Calculated properties

trigonal F9 Lu2 Y1 (P3̄m1) was studied in SevenNet-l3i5 (machine-learned potential), where its shear modulus (Hill average) equals 44.61 GPa, its Young's modulus (Hill average) equals 115.3 GPa, its elastic constant C11 equals 163.6 GPa, its elastic constant C12 equals 57.16 GPa, its elastic constant C13 equals 25.81 GPa and its elastic constant C33 equals 304.4 GPa.

δ-HAlO₂ (Pmn2₁) was studied in PET-OMAD-S (machine-learned potential), where its shear modulus (Hill average) equals 151.9 GPa, its Young's modulus (Hill average) equals 352.7 GPa, its Poisson's ratio (Hill average) equals 0.161, its longitudinal speed of sound in a polycrystal equals 10.29 km/s, its transverse speed of sound in a polycrystal equals 6.541 km/s and its elastic Debye temperature equals 1119 K. Measurements on it find a shear modulus of 145.2 GPa (single crystal, Brillouin scattering), a longitudinal speed of sound of 10.04 km/s (single crystal, 295 K, Brillouin scattering) and a transverse speed of sound of 6.41 km/s (single crystal, 295 K, Brillouin scattering).

Within PET-OMat-S (machine-learned potential), CuAu-I-type platinum manganese (remark: not the ground state) is found to have a shear modulus (Hill average) of 67.77 GPa, a Young's modulus (Hill average) of 175.3 GPa, an elastic constant C11 of 234.2 GPa, an elastic constant C12 of 53.94 GPa, an elastic constant C13 of 124.5 GPa and an elastic constant C33 of 212.1 GPa.

tetragonal S4 Sn1 Ti1 (I4̄) was studied in PET-OMAD-S (machine-learned potential), where its shear modulus (Hill average) equals 8.85 GPa, its Young's modulus (Hill average) equals 21.58 GPa, its elastic constant C11 equals 21.34 GPa, its elastic constant C12 equals 1.37 GPa, its elastic constant C13 equals 13.81 GPa and its elastic constant C33 equals 31.30 GPa.